DFT results

Within DFT (PBEsol), LaLuTaNbO8 (space group P2) (+1% (010) biaxial strain) is found to have a directionally averaged hole effective mass (harmonic mean) of 1.884 m0, an E_strain of 2.253 meV per atom and an avg. in-plane stress (+ = tension) of 3.042 GPa.

Mg2ZnO3 (space group P-3m1) (+2% (0001) biaxial strain) was studied in DFT (r2SCAN) (remark: doubtful), where its directionally averaged hole effective mass (harmonic mean) equals 2.968 m0.

Within rSCAN, Y3LaO6 (space group R3) is found to have a calculated electronic band gap of 4.76 eV.

Within DFT (r2SCAN), CdSnO2 (space group P4/nmm) (remark: doubtful: it includes the strain energy of another functional's geometry) is found to have a ΔHf of -1.10 eV per atom.

CaOsO2Se (space group P4/mmm) was studied in DFT (LDA), where its mean atomic volume equals 15.7 A^3/atom.

Within rSCAN, CoCu3 (space group Pmm2) is found to have a D(E) averaged from about 0.2 eV below to about 0.2 eV above EF of 0.481 states/eV per atom, a spin polarization near the Fermi level of -41.66 % and a largest local spin magnetic moment μ_spin of 1.877 Bohr magnetons.

Within DFT (LDA), Sb (antimony) (space group Fm-3m) is found to have a mean atomic volume of 26.4 A^3/atom. When it is measured, the volume is 24.49 Å³/atom (diffraction).

TiSn (space group P63/mmc) was studied in DFT (PBEsol), where its mass per unit volume equals 5.298 g/cc, its nearest-neighbor distance averaged over all atoms equals 2.696 Å, its lattice parameter a equals 4.729 Å, its unit-cell edge length c equals 5.392 Å and its average of the 4 shortest interatomic distances from the Ti site equals 2.713 Å.

Within DFT (LDA), Cu2SSe (space group P3m1) (+0.75% biaxial strain in the (0001) plane) is found to have a lattice parameter a of 3.813 Å, a unit-cell edge length c of 16.58 Å, a mass per unit volume of 5.682 g/cc, a nearest-neighbor distance averaged over all atoms of 2.252 Å, a shortest Cu–neighbor distance in the first coordination shell of 2.204 Å and a longest Cu–neighbour distance in the first coordination sphere of 2.345 Å.

Within DFT (PBEsol), Co2Si (dicobalt silicide) (space group I4/mmm) is found to have a net magnetization of 0.48 Bohr magnetons per atom.

ZrMoN2 (space group P63/mmc) (at 4 GPa) was studied in revPBE+SOC, where its mean atomic volume equals 11.2 A^3/atom.

Ge2SiN4 (space group I-42d) was studied in HSE06@PBE, where its calculated electronic band gap equals 4.14 eV.

LaYSc2O6 (space group Pm) (1.5 GPa) was studied in WC (remark: doubtful), where its directionally averaged hole effective mass (harmonic mean) equals 2.250 m0.

Within PET-OMat-S (machine-learned potential), HfRuPtSi2 (space group I-4m2) is found to have a Hill-averaged shear modulus GH of 83.73 GPa, an aggregate Young's modulus Y (VRH) of 220.1 GPa, an elastic stiffness c11 of 291.0 GPa, an elastic stiffness c12 of 174.6 GPa, an elastic stiffness c13 of 123.2 GPa and an elastic stiffness c33 of 352.8 GPa.

Within PET-MAD-S 1.6 (machine-learned potential), Zn2Ag3In3 (space group P-6m2) is found to have an elastic stiffness c44 of 22.04 GPa.

Within DFT (PBE), NbN (niobium nitride) (space group Fm-3m) is found to have a D(E) averaged from about 0.2 eV below to about 0.2 eV above EF of 0.497 states/eV per atom and a mean carrier speed at the Fermi energy of 8.186 10⁵ m/s.

Within DFT (PBEsol), α-cristobalite-like carbon dioxide (-2.4% (001) biaxial strain) is found to have a relative change in the (001) interplanar spacing of 1.461 %.

Mg2GeSiN4 (space group Pc) was studied in PET-OMat-S (machine-learned potential), where its mean atomic volume equals 11.5 A^3/atom.

Within HSE06@PBE, ordered Ga0.75Al0.25N (space group P3m1) (-2.25% [0001] uniaxial strain) is found to have a calculated electronic band gap of 3.54 eV. Experiment gives Ga0.75Al0.25N (alloy) an optical gap of 4.2 eV (film, nanostructure, 10 K, approximate absorption edge, waveguide layer in GaN quantum dot heterostructure, photoluminescence excitation).

In2AsBi (space group P-4m2) was studied in DFT (PBEsol), where its D(E) averaged from about 0.2 eV below to about 0.2 eV above EF equals 0.423 states/eV per atom and its mean carrier speed at the Fermi energy equals 9.758 10⁵ m/s.

Within vdW-DF2, Mo5B2Si (space group I4/mcm) (at 2.5 GPa) is found to have a D(E) averaged from about 0.4 eV below to about 0.4 eV above EF of 0.638 states/eV per atom.

La2ScYO6 (space group P21/c) was studied in DFT (PBE), where its me* equals 1.53 m0.

Within DFT (PBEsol), NiCuSe2S2 (space group P2/m) (+1.5% uniaxial strain along [001], other dimensions held) is found to have a nearest-neighbor distance averaged over all atoms of 2.303 Å, a shortest S–neighbor distance in the first coordination shell of 2.107 Å and a longest S–neighbour distance in the first coordination sphere of 2.501 Å.

A 2D slab of InAsSTe2 was studied in PET-OMAD-S (machine-learned potential), where its min. optical phonon freq. at Γ (imag. as negative) equals -49.74 1/cm.